First-principles data

Task: estimate the DFT (LDA) result for BaSrHf2O6 [P4/mmm].
Answer: theoretical density 8.228 g/cm³, average nearest-neighbor distance 2.206 Å, lattice constant a 4.090 Å, unit-cell edge length c 8.179 Å and average of the 6 shortest interatomic distances from the Hf site 2.045 Å

Task: estimate the DFT (PBEsol) result for ordered Ga<sub>0.5</sub>Al<sub>0.5</sub>As [#156].
Answer: lowest zone-center optical phonon frequency (negative if imaginary) 61.60 cm⁻¹

Measurements on Te (P3221) find a band gap of 0.33 eV.
Task: estimate the HSE06@PBE result for trigonal Te [#154].
Answer: calculated smallest direct gap 0.583 eV

Q: What does SevenNet-l3i5 (machine-learned potential) give for ordered K<sub>0.5</sub>Li<sub>0.5</sub>TaO<sub>3</sub> [#160]?
A: The heat of formation is -2.64 eV/atom.

Q: What does DFT (PBEsol) give for Fe<sub>3</sub>Pt<sub>2</sub>Ni<sub>3</sub> [#99] (-1.5% strain applied along the [110] axis)?
A: The electronic DOS in a window of about ±0.2 eV centered on the Fermi energy is 0.885 states/eV per atom, the spin polarisation near the Fermi level is -41.62 %, the maximum local spin moment is 2.829 μ_B, the E<sub>strained</sub> − E<sub>unstrained</sub> is 2.714 meV per atom and the axial stress under uniaxial loading (tensile positive) is -4.769 GPa.

When ZnS (F-43m) is measured, the volume is 20.51 Å³/atom (diffraction).
Task: estimate the PET-MAD-S 1.6+D3(BJ) (machine-learned potential) result for zincblende ZnS [#216].
Answer: mean atomic volume 19.3 Å^3/atom

Task: estimate the DFT (PBEsol) result for BaAl<sub>2</sub>ZrO<sub>6</sub> [#121].
Answer: lattice constant a 5.310 Å, unit-cell edge length c 7.612 Å, theoretical density 5.858 g/cm³ and average nearest-neighbor distance 2.019 Å

Measurements on CoFe (Pm-3m) find an ordered moment of 2.8 μB (for Fe, ordered alloy, approximate, neutron diffraction and magnetization).
Task: estimate the DFT (PBEsol) result for B2 CoFe.
Answer: electronic DOS in a window of about ±0.2 eV centered on the Fermi energy 0.761 states/eV per atom, Fermi-surface average of v<sub>F</sub> 3.691 10⁵ m/s, spin polarisation near the Fermi level -58.29 %, maximum local spin moment 2.722 μ_B and energy difference ΔE with respect to the C2/m phase -37.90 meV per atom

Q: What does DFT (PBE) give for GaAlN2 [P3m1] (P3m1 order with 33% unlike pairs)?
A: The mean atomic volume is 11.2 Å^3/atom.

Task: estimate the PET-MAD-S 1.6 (machine-learned potential) result for PtMoS<sub>4</sub> [#74] (remark: without LO-TO splitting).
Answer: highest optical phonon frequency at Γ 370 cm⁻¹

Task: estimate the DFT (PBE) result for LaBiFe<sub>2</sub>O<sub>6</sub> [#146].
Answer: magnetization M 0.00 μB per atom

Q: What does PET-OMat-S (machine-learned potential) give for SnC [#186] (remark: without LO-TO splitting)?
A: The highest optical phonon frequency at Γ is 639 cm⁻¹.

Task: estimate the DFT (PBEsol) result for Ti2N2O [Cmc21] (-1.5% biaxial strain in the (010) plane).
Answer: conduction-band effective mass 0.86 m₀

Q: What does DFT (PBEsol) give for PbSi<sub>2</sub>C<sub>3</sub> [#186] (+1.5% equibiaxial strain in (11-20))?
A: The lattice constant a is 3.308 Å, the unit-cell edge length c is 16.63 Å, the theoretical density is 6.380 g/cm³, the average nearest-neighbor distance is 1.943 Å, the shortest Si–neighbor distance in the first coordination shell is 1.855 Å and the largest Si–ligand distance in the first coordination shell is 2.014 Å.

Task: estimate the r2SCAN+rVV10 result for As<sub>2</sub>S<sub>3</sub> [#166] (remark: without LO-TO splitting).
Answer: highest optical phonon frequency at Γ 347 cm⁻¹

Q: What does DFT (r2SCAN) give for K<sub>2</sub>SnF<sub>6</sub> [#225]?
A: The mean atomic volume is 16.5 Å^3/atom.

Task: estimate the DFT (PBEsol) result for Ca<sub>2</sub>Cr<sub>2</sub>O<sub>5</sub> [#55] (-2% equibiaxial strain in (001)) (remark: not the ground state).
Answer: mean atomic volume 11.1 Å^3/atom

Task: estimate the vdW-DF-cx result for IrCo<sub>2</sub>Ag [#123].
Answer: magnetization M 1.10 μB per atom

Q: What does LAK give for A15 Mo<sub>3</sub>Ga?
A: The electronic DOS in a window of about ±0.2 eV centered on the Fermi energy is 0.427 states/eV per atom.

Task: estimate the DFT (PBE) result for PtNiGe [I-4m2] (-0.75% biaxial strain in the (001) plane).
Answer: mean atomic volume 15.4 Å^3/atom

Measurements on Ni2CuSn (Fm-3m) find a volume of 13.05 Å³/atom (diffraction).
Task: estimate the r2SCAN+rVV10 result for Ni<sub>2</sub>CuSn [#216].
Answer: mean atomic volume 12.9 Å^3/atom

Q: What does DFT (PBEsol) give for RbH<sub>2</sub>PO<sub>3</sub>Te [#8] (lattice parameters set to KH<sub>2</sub>PO<sub>3</sub>Te values) (remark: without LO-TO splitting)?
A: The highest optical phonon frequency at Γ is 2319 cm⁻¹.

Q: What does DFT (PBE) give for RbVO2 [P4/mmm]?
A: The heat of formation is -0.68 eV/atom.

In the lab, unstrained ZrO2 (monoclinic, P21/c) shows a band gap of 5.83 eV (direct).
Q: What does HSE06@PBE give for m-ZrO<sub>2</sub> ((010) biaxial strain, ε<sub>∥</sub> = -2.25%, ε<sub>⊥</sub> = 0)?
A: The calculated E<sub>gap</sub> is 5.87 eV.

Task: estimate the MACE-MPA-0 (machine-learned potential) result for Tl<sub>3</sub>SbO<sub>3</sub> [#160].
Answer: lowest zone-center optical phonon frequency (negative if imaginary) -59.64 cm⁻¹

Q: What does PET-OMat-S (machine-learned potential) give for Fe<sub>3</sub>PtNi [#99]?
A: The elastic stiffness coefficient c<sub>44</sub> is 95.45 GPa.

Experiment gives unstrained MgO (rock-salt, Fm-3m) a band gap of 7.8 eV (approximate).
Q: What does PBE0@PBE give for wurtzite MgO [P63mc] (-0.8% uniaxial strain along [1-100])?
A: The calculated smallest direct gap is 5.834 eV.

When GaAlO3 (alloy, R-3c) is measured, the band gap is 6.45 eV (film, XPS energy-loss onset).
Task: estimate the HSEsol result for monoclinic GaAlO<sub>3</sub>.
Answer: calculated E<sub>gap</sub> 5.16 eV

Q: What does PET-OMAD-S (machine-learned potential) give for SrHfC<sub>3</sub>N<sub>6</sub> [#146]?
A: The K<sub>0</sub> is 36 GPa.

Task: estimate the DFT (PBEsol) result for Si<sub>5</sub>P<sub>6</sub>O<sub>25</sub> [#148].
Answer: calculated smallest direct gap 5.574 eV

Q: What does PBE+D3(BJ) give for SbB7N8 [Cm] (+1.5% uniaxial strain along [010])?
A: The largest B–ligand distance in the first coordination shell is 1.486 Å.

Task: estimate the DFT (PBE) result for Li<sub>2</sub>HfWO<sub>6</sub> [#5] (-1.6% strain applied along the [001] axis) (remark: doubtful).
Answer: directionally averaged hole effective mass (harmonic mean) 1.637 m₀